Calculated properties

We ran HSE on a sheet of InGaTe2 (remark: doubtful) and found that its VBM depth below vacuum is 5.8 eV.
We ran HSE on YIn2GaO6 (No. 146) (-1% uniaxial deformation along [1-100]) and found that its calculated smallest valence-to-conduction band gap at the same k-point is 3.686 eV.
When Mo3TaCo12 (R-3m) is calculated with DFT-LDA, the V/N is 11 Å3/atom.
When an atomically thin sheet of W2MoS6 (in-plane uniaxial ε = +2.4%, ⊥ shortest lattice translation, other dimensions kept constant) is calculated with GFN1-xTB (tight binding), the E_strain is 5.357 meV per atom and the σ_2D (uniaxial, tensile positive) is 2.304 N/m.
We ran DFT-LDA on ZrTiSi2 (No. 25) (under 15 GPa) and found that its DOS within ~0.2 eV of E_F is 0.470 states/eV per atom and its avg. Fermi velocity v_F is 5.397 10⁵ m/s.
We ran SCAN on PdNiSn2 (No. 31) and found that its DOS within ~0.2 eV of E_F is 0.247 states/eV per atom.
We ran PET-MAD-S 1.6 (machine-learned potential) on cubic Cu3N (-2.4% uniaxial deformation along [001]) and found that its lowest q = 0 optical phonon frequency ν_opt (minus sign if imaginary) is 48.86 cm⁻¹.
We ran rev-vdW-DF2 on PtPdSi2 (No. 26) (-2% uniaxial deformation along [001]) and found that its DOS within ~0.2 eV of E_F is 0.246 states/eV per atom, its E_strain is 3.669 meV per atom and its stress along the uniaxial loading direction (positive for tension) is -3.867 GPa.
When Mn4P (No. 221) is calculated with GGA-PBE (remark: not the ground state), the V/N is 16 Å3/atom.
We ran GGA-PBEsol on CdSnSe2 (No. 115) and found that its theoretical density is 4.963 g/cm³, its nearest-neighbor distance averaged over all atoms is 2.715 Å, its unit-cell edge length a is 4.449 Å, its lattice parameter c is 6.578 Å and its average distance from the Sn site to its 4 nearest neighbors is 2.880 Å.
We ran MACE-MPA-0+D3(BJ) (machine-learned potential) on Al2SeS (No. 160) (remark: without LO-TO splitting) and found that its top zone-centre optical mode is 426 cm⁻¹.
When HfWTe8 (P422) is calculated with HSE, the calculated energy band gap is 0.0 eV.
When Zr4GeAlC2 (No. 187) is calculated with SevenNet-0 (machine-learned potential), the compression modulus is 121 GPa.
When CdZnGa4O8 (C2/m) is calculated with GGA-PBE, the V/N is 11 Å3/atom.
We ran PET-OMat-S (machine-learned potential) on CsYHf2O6 (No. 123) and found that its V/N is 14 Å3/atom.
We ran MACE-MPA-0 (machine-learned potential) on Bi2RuTiO6 (No. 148) and found that its lowest q = 0 optical phonon frequency ν_opt (minus sign if imaginary) is 42.34 cm⁻¹.
When Cu2ScGaO4 (No. 162) is calculated with GGA-PBE, the V/N is 12 Å3/atom.
When WN (phase not stated) is measured, the Young's modulus is 390 GPa (single crystal). When WC-type WN is calculated with GGA-PBE, the DOS within ~0.2 eV of E_F is 0.525 states/eV per atom, the avg. Fermi velocity v_F is 6.953 10⁵ m/s, the shear modulus (VRH average) is 168.1 GPa, the polycrystalline Young's modulus (Hill) is 438.9 GPa, the elastic stiffness constant C11 is 651.9 GPa and the elastic stiffness constant C12 is 189.8 GPa.
When Cd3SiO5 (P4/nmm) (+1% biaxial strain in the (001) plane) is calculated with PBE+D3, the calculated smallest valence-to-conduction band gap at the same k-point is 1.014 eV.
In the lab, unstrained KBH4 (P42/nmc) shows a volume of 12.01 Å³/atom (diffraction). We ran WC on cubic KBH4 (F-43m) (-2% uniaxial strain along [110]) and found that its V/N is 12 Å3/atom.
Experiment gives Si0.5Ge0.5 (alloy, amorphous) an optical gap of 1.45 eV (film, hydrogenated a-Si,Ge:H, about 50 at.% Ge, glow discharge, Tauc plot). We ran r²SCAN+rVV10 on SiGe (Cm) (+1% biaxial strain in the (001) plane) and found that its calculated energy band gap is 0.6 eV.
When WMoSTe3 (No. 156) (+2% (0001) biaxial strain, out-of-plane dimension fixed) is calculated with rev-vdW-DF2, the E_strain is 9.844 meV per atom and the half-trace of the in-plane stress tensor (compression negative) is 3.353 GPa.
We ran GGA-PBE on α-GaPO4 (P3121) (+1.2% biaxial strain in the (0001) plane) and found that its E_strain is 0.475 meV per atom and its half-trace of the in-plane stress tensor (compression negative) is 0.790 GPa.
We ran SevenNet-l3i5 (machine-learned potential) on SrHfO3 (No. 160) (under 20 GPa) and found that its V/N is 13 Å3/atom.